First-principles data

Formula & Space group & System & Functional & Result & experimental value \\
\hline
SnGeGa$_{4}$Se$_{8}$ & #160 & - & PBEsol & density 5.479 g/cm³; mean distance to the nearest neighbour 2.555 Å; lattice constant a 7.699 Å; lattice constant c 19.52 Å; mean distance from the Ga site to its first shell of neighbours 2.611 Å & - \\
V$_{4}$C$_{2}$SnPb & #187 & - & r2SCAN & density 8.274 g/cm³; mean distance to the nearest neighbour 2.266 Å; lattice constant a 3.152 Å; lattice constant c 12.91 Å; mean distance from the Pb site to its 6 nearest neighbours 2.967 Å & - \\
ZnCdTe2 & R3m & - & r2SCAN & density 5.648 g/cm³; mean distance to the nearest neighbour 2.699 Å; lattice constant a 4.471 Å; lattice constant c 22.06 Å; mean distance from the Zn site to its 4 nearest neighbours 2.689 Å & - \\
HfZrSi$_{2}$As$_{2}$ & #99 & - & r2SCAN & density 7.355 g/cm³; mean distance to the nearest neighbour 2.667 Å; lattice constant a 3.601 Å; lattice constant c 8.285 Å; mean distance from the Si site to its 8 nearest neighbours 2.691 Å & - \\
InAlNSb & #11 & - & PBEsol & density 6.141 g/cm³; mean distance to the nearest neighbour 2.285 Å; lattice constant a 3.620 Å; lattice constant b 4.099 Å; lattice constant c 10.27 Å; β of the conventional cell 100.1 ° & - \\
AgAlSe$_{2}$ & #160 & - & r2SCAN & density 4.850 g/cm³; mean distance to the nearest neighbour 2.414 Å; lattice constant a 4.087 Å; lattice constant c 20.79 Å; mean distance from the Ag site to its 4 nearest neighbours 2.597 Å & AgAlSe2 (chalcopyrite, I-42d): density = 5.07 g/cm³ (X-ray) \\
LuPd$_{5}$Al$_{2}$ & #139 & - & PBEsol & density 10.43 g/cm³; mean distance to the nearest neighbour 2.629 Å; lattice constant a 4.060 Å; lattice constant c 14.70 Å; mean distance from the Lu site to its 12 nearest neighbours 2.899 Å & a = 4.089 Å \\
NaBaCdBi & #216 & - & HSE06 & density 5.840 g/cm³; mean distance to the nearest neighbour 3.543 Å; lattice constant a 8.183 Å; mean distance from the Cd site to its 8 nearest neighbours 3.543 Å & - \\
CaGa$_{2}$Po$_{4}$ & #97 & - & r2SCAN & density 7.057 g/cm³; mean distance to the nearest neighbour 2.854 Å; lattice constant a 8.340 Å; lattice constant c 6.870 Å; mean distance from the Ga site to its 4 nearest neighbours 2.745 Å & - \\
Ti$_{10}$Zn$_{8}$GaGe & #139 & - & r2SCAN & density 6.243 g/cm³; mean distance to the nearest neighbour 2.761 Å; lattice constant a 3.974 Å; lattice constant c 38.54 Å; mean distance from the Ge site to its 12 nearest neighbours 2.777 Å & - \\
Ta6SiC2 & P-6 & - & r2SCAN & density 14.79 g/cm³; mean distance to the nearest neighbour 2.384 Å; lattice constant a 6.833 Å; lattice constant c 3.160 Å; mean distance from the Ta site to its 2 nearest neighbours 2.356 Å & - \\
LiBa$_{2}$PtO$_{6}$ & #123 & P4/mmm site ordering, fraction of unlike pairs = 67% & r2SCAN & density 7.087 g/cm³; mean distance to the nearest neighbour 2.149 Å & - \\
Tc$_{3}$Si$_{2}$Te$_{6}$ & #163 & - & r2SCAN & density 7.081 g/cm³; mean distance to the nearest neighbour 2.552 Å; lattice constant a 7.054 Å; lattice constant c 12.14 Å & - \\
La2ErAg & I4/mmm & - & PBEsol & density 7.882 g/cm³; mean distance to the nearest neighbour 3.236 Å; lattice constant a 5.228 Å; lattice constant c 17.05 Å; mean distance from the Er site to its 4 nearest neighbours 3.094 Å & - \\
ZnPd$_{2}$In & #194 & - & PBEsol & density 9.586 g/cm³; mean distance to the nearest neighbour 2.589 Å; lattice constant a 4.490 Å; lattice constant c 7.799 Å; shortest distance from Pd to another atom 2.564 Å & - \\
CrRh$_{3}$ & #221 & under biaxial strain of -2% in the (001) plane & PBEsol & density 11.73 g/cm³; mean distance to the nearest neighbour 2.591 Å; shortest distance from Rh to its first shell of neighbours 2.591 Å; longest distance from Rh to its first shell of neighbours 2.640 Å; strain normal to the (001) plane 1.693 % & - \\